First-principles data

PBEsol gives YScN2 in P3m1 a unit-cell edge length a of 3.301 Å, a cell parameter along the c axis of 16.16 Å, a density ρ of 5.289 g/cm³ and an average nearest-neighbor distance of 2.319 Å.
PBEsol predicts that HfPtSi in Pnma (+2% biaxial strain in the (001) plane) has a unit-cell edge length a of 6.655 Å, a unit-cell parameter b of 3.942 Å, a cell parameter along the c axis of 7.392 Å, a density ρ of 13.76 g/cm³, an average nearest-neighbor distance of 2.546 Å and a minimum first-shell coordination distance d_min of Hf of 2.728 Å. In the lab, HfPtSi (Pnma) shows a = 6.544, b = 3.88, c = 7.5 Å (X-ray diffraction, on the paper's own axes).
PBE predicts that HfW in Cmmm has a unit-cell edge length a of 3.320 Å, a unit-cell parameter b of 4.746 Å, a cell parameter along the c axis of 4.669 Å, a density ρ of 16.36 g/cm³ and an average nearest-neighbor distance of 2.864 Å.
PBE+D3(BJ) predicts that GeS2 in P42/nmc has a unit-cell edge length a of 3.484 Å, a cell parameter along the c axis of 10.82 Å, a density ρ of 3.458 g/cm³ and an average nearest-neighbor distance of 2.249 Å. In experiments on it, a = 3.469, c = 10.975 Å (powder, Rietveld refinement). In experiments on GeS2 (orthorhombic, Fdd2), the density is 3.01 g/cm³.